Calculated properties

According to MACE-MPA-0 (machine-learned potential), BeZnSe2 in P-4m2 has a mixing energy relative to ZnSe and BeSe in the F-43m structure of 26.36 meV per atom.
At the HSE level, hexagonal KInO2 in P6_3/mmc shows a min. optical phonon freq. at Γ (imag. as negative) of 51.78 cm⁻¹.
At the GGA-PBEsol level, white tin (tin) (under uniaxial strain of -1.2% in the [100] direction) shows a volume per atom of 26.9 Å³/atom. Measurements on unstrained Sn (I41/amd) find a volume of 27.05 Å³/atom (diffraction).
According to HSE, hexagonal molybdenum phosphide (shear strain of +3% between the [0001] and [11-20] directions) (remark: without LO-TO splitting) has a highest Γ-point phonon frequency of 449 cm⁻¹. Experiment gives unstrained MoP (P-6m2) a highest zone-centre phonon of 409 cm⁻¹ (single crystal, Raman at room temperature).
At the GGA-PBEsol level, YAP (yttrium orthoaluminate) (under uniaxial strain of -1.2% in the [100] direction) shows a static relative permittivity of 17.2. Experimentally, unstrained YAlO3 (Pnma) has a static permittivity of 16 (300 K, at 10 GHz).
According to r²SCAN, tetragonal CaCdF4 in P4/mmm has a density ρ of 4.778 g cm⁻³, an average distance from each atom to its closest neighbor of 2.343 angstrom, a mean separation ⟨d⟩ between calcium and its 8 closest neighbors of 2.347 angstrom and a mean separation ⟨d⟩ between cadmium and its 8 closest neighbors of 2.342 angstrom.
According to AM05, rhombohedral Al7N4Sb3 in R3m (remark: doubtful) has a density of states N(E) averaged over approximately EF ± 0.4 eV of 0.200 states/eV per atom.
According to GGA-PBEsol, hexagonal CaAg3Si2 in P6/mmm has a K0 of 85 GPa.